DFT results

Mg2FeH6 (Fm-3m) by GGA-PBEsol => volume per atom 7.1 Å³/atom; vs experimental value: volume 7.38 Å³/atom (diffraction)